{"formula": "TiHf2Pb3O9", "sg": "P4/mmm, tetragonal", "xc": "PBE", "volume [A^3/atom]": 13.8}
{"formula": "Sr2HfZrO6", "sg": "P4/mmm", "xc": "r²SCAN", "remark": "doubtful: it includes the strain energy of another functional's geometry", "E_form [eV atom⁻¹]": -3.66}
{"formula": "Ga2Al3NP4", "sg": "Cm", "xc": "PBEsol", "remark": "doubtful", "directionally averaged hole effective mass (harmonic mean) [mₑ]": 0.315}
{"formula": "HgMgAsBr", "sg": "R3m, rhombohedral", "xc": "HSE06", "calculated band gap [eV]": 0.64}
{"formula": "pyrochlore yttrium pyrogermanate", "xc": "PBE", "directionally averaged hole effective mass (harmonic mean) [mₑ]": 1.570}
{"formula": "PdPtCo2O4", "sg": "P2/m", "case": "+0.75% biaxial strain in the (010) plane", "xc": "PET-MAD-S 1.6 (machine-learned potential)", "strain-induced change in total energy [meV per atom]": 1.899, "mean in-plane normal stress in the tension-positive convention [GPa]": 3.973}
{"formula": "cubic zinc selenide", "case": "+1.2% biaxial strain in the (001) plane", "xc": "PBEsol", "frequency of the lowest Γ-point optical mode (negative values denote imaginary frequencies) [cm^-1]": 205.1}
{"formula": "Fe8WHf3", "sg": "P3m1, trigonal", "xc": "PBE", "calculated density [g cm⁻³]": 11.85, "mean distance to the closest neighbouring atom [Å]": 2.548, "length of lattice vector a [Å]": 4.873, "cell parameter along the c axis [Å]": 7.946, "average W-site bond length (16 nearest neighbors) [Å]": 2.868}
{"formula": "M-yttrium niobate", "case": "+0.75% uniaxial strain along [001]", "xc": "r2SCAN+rVV10", "remark": "doubtful", "average electron effective mass [mₑ]": 1.52}
{"formula": "Mo2W2SSe7", "sg": "Pm, monoclinic", "case": "+3% biaxial strain in the (001) plane", "xc": "GFN1-xTB (tight binding)", "remark": "doubtful: it relaxed to a cell whose proportions differ from the given one's by over 8%", "average electron effective mass [mₑ]": 0.91}
{"formula": "wurtzite aluminum phosphide", "sg": "P63mc, hexagonal", "case": "on the lattice of GaP", "xc": "PBE0@PBE", "calculated lowest direct bandgap [eV]": 3.846, "experiment": "unstrained AlP (phase not stated): smallest direct gap 3.62 eV (77 K)"}
{"formula": "2H-gallium arsenide", "xc": "PBE", "frequency of the lowest Γ-point optical mode (negative values denote imaginary frequencies) [cm^-1]": 50.52}
{"formula": "Sr3NCl3", "sg": "Pm-3m, cubic", "xc": "PBEsol", "bulk elastic modulus [GPa]": 47}
{"formula": "WTaS4", "case": "2D sheet", "xc": "r²SCAN", "average DOS within approximately ±0.2 eV of the Fermi level [states/eV per atom]": 0.369}
{"formula": "double perovskite barium calcium tungstate", "sg": "Fm-3m, cubic", "xc": "PBEsol", "volume [A^3/atom]": 14.7, "experiment": "Ba2CaWO6 (I4/m): volume 14.81 Å³/atom (diffraction)"}
{"formula": "SnSiO4", "sg": "C2", "case": "at 4 GPa", "xc": "r2SCAN+rVV10", "calculated lowest direct bandgap [eV]": 3.398}